DFT results

WAl2Cu in P4/mmm was studied in GGA-PBEsol, where its atomic volume equals 14.0 Å^3/atom.
PtTiNb2S8 in P3m1 (-1.2% biaxial strain parallel to (0001)) was studied in HSE06+D3(BJ), where its atomic volume equals 17.6 Å^3/atom.
Within MS0, Hf2InC MAX phase in P6_3/mmc is found to have an atomic volume of 17.3 Å^3/atom.
Within rVV10, PtTeCl2 in P-1 is found to have an atomic volume of 24.9 Å^3/atom.
Within PET-MAD-S 1.6+D3(BJ) (machine-learned potential), Zn2PAt in I-42d is found to have an atomic volume of 26.0 Å^3/atom.
YNiB2 in Amm2 (at 4 GPa) was studied in rev-vdW-DF2, where its atomic volume equals 13.1 Å^3/atom.
RbLiSnCl6 in P312 was studied in r2SCAN+D3(BJ), where its atomic volume equals 29.2 Å^3/atom.
Pb2SiS4 in P2_1/m was studied in vdW-DF2, where its atomic volume equals 27.8 Å^3/atom. When Pb2SiS4 (P21/c) is measured, the volume is 24.43 Å³/atom (diffraction).
Within LDA, TaRuRhGa in F-43m is found to have an atomic volume of 14.2 Å^3/atom.
Y3CuSi2Al3 in P-62m was studied in GGA-PBEsol, where its atomic volume equals 18.7 Å^3/atom.
Within r²SCAN, CdIn2SiAs4 in I-42m is found to have an atomic volume of 26.2 Å^3/atom.
Mg5CdS6 in Cm was studied in r²SCAN, where its atomic volume equals 23.1 Å^3/atom.